Q: What does r2SCAN+U give for MnO2 (space group P-3m1)?
A: The computed least direct gap is 1.21 eV.
As measured, MnO2 (pyrolusite, P42/mnm) has a band gap of 0.25 eV.

Task: estimate the r2SCAN+DMFT on the frontier bands at 600 K, paramagnetic result for Li<sub>2</sub>CrO<sub>3</sub> (space group C2/m) (bands: r2scan, kelvin: 600).
Answer: paramagnet's gap by DMFT on the frontier bands 2.2 eV, paramagnet's lasting local moment along one axis by DMFT on the frontier bands 2 μB and instantaneous local moment along one axis by DMFT on the frontier bands 2 μB

Task: estimate the GGA-PBE result for Pb<sub>3</sub>V<sub>2</sub>O<sub>8</sub> (space group R-3m).
Answer: net magnetic moment 0.0 μB/atom

Q: What does r²SCAN give for orthorhombic OsB<sub>2</sub>?
A: The volume is 9 Å³/atom.
In experiments on it, the volume is 9.18 Å³/atom (diffraction).

Q: What does HSE06 give for Ag<sub>2</sub>RuNbO<sub>6</sub> (space group C2)?
A: The formation energy is -1.3 eV/atom.

Q: What does r²SCAN give for CsTmO2 (space group P63/mmc)?
A: The density is 7.80 g/cm³ and the energy above competing phases is -11 meV/atom.

Task: estimate the HSE06 result for NaMgN (space group P6<sub>3</sub>/mmc).
Answer: computed band gap 1.1 eV

Task: estimate the a study of an altermagnet's splitting in HSE06 (with r2SCAN's k-mesh correction) result for LiOsWO6 (space group P-421m).
Answer: mean altermagnetic splitting in HSE06 0.170 eV